Q: What does r2SCAN-L give for CuGaI4 (I-4) (P = 0.5 GPa)?
A: The mean atomic volume is 36 Å³ per atom.
As measured, CuGaI4 (I-4) at ambient pressure has a volume of 35.91 Å³/atom (diffraction).

Task: estimate the SOGGA result for YBiO4 (I4_1/amd).
Answer: computed smallest direct gap 0.991 eV

Q: What does DFT-LDA give for Zr3ZnN (Pm-3m) (on the lattice of Ti3ZnN)?
A: The computed energy gap is 0.0 eV.

Q: What does HSE give for CdMg4S4Se (I-4m2)?
A: The computed energy gap is 3.6 eV.

Task: estimate the DD-RSH-CAM result for Hf2ZrS2Se4 (C2/m) ((001)-plane biaxial strain: -2%).
Answer: computed smallest direct gap 1.370 eV

Q: What does r²SCAN give for Li2AuCu3 (P4/mmm) (lattice fixed to that of Pd2AuCu3)?
A: The minimum optical phonon frequency ω_min at the Γ point (imaginary modes negative) is 71.67 cm^-1.

Task: estimate the r2SCAN+SOC result for AgPdIn2Bi2 (F222).
Answer: mean atomic volume 24 Å³ per atom

Task: estimate the GGA-PBEsol result for scheelite-type BaMoO4 (I41/a).
Answer: bulk modulus B0 64 GPa
As measured, it has a bulk modulus of 56 GPa (scheelite, high-pressure synchrotron powder X-ray diffraction).

Task: estimate the HSEsol+SOC result for HgMg3O4 (P-4m2).
Answer: mean atomic volume 13 Å³ per atom

Q: What does vdW-DF-C09 give for GaVO4 (Cmcm)?
A: The mean atomic volume is 12 Å³ per atom.

Task: estimate the SOGGA11 result for Ba3PtO4 (I4/mmm).
Answer: mean atomic volume 19 Å³ per atom

Task: estimate the CHGNet 0.3.0 (machine-learned potential) result for InGaPSb (Pmm2) (+3% uniaxial deformation along [100], cell otherwise fixed) (remark: doubtful: it relaxed to a cell whose proportions differ from the given one's by over 8%; without LO-TO splitting).
Answer: top zone-centre optical mode 230 cm^-1

Q: What does HSE give for GaB2P3 (P3m1) (at 16 GPa)?
A: The computed energy gap is 0.2 eV.

Q: What does PBE0 give for RbNaMg2As2 (P4mm) (lattice fixed to that of KNaMg2As2)?
A: The computed energy gap is 2.3 eV.

Q: What does PET-OMat-S (machine-learned potential) give for Ti6Al2N (P-3m1)?
A: The bulk modulus B0 is 126 GPa.

Task: estimate the GGA-PBEsol result for ZnTeO4 (P2/c).
Answer: polycrystalline shear modulus in the Voigt-Reuss-Hill approximation 61.13 GPa, Young's modulus (Voigt–Reuss–Hill average) 160.0 GPa, νH 0.309, isotropic aggregate VP 5.896 km s⁻¹ and transverse sound velocity vt of the polycrystalline aggregate 3.102 km s⁻¹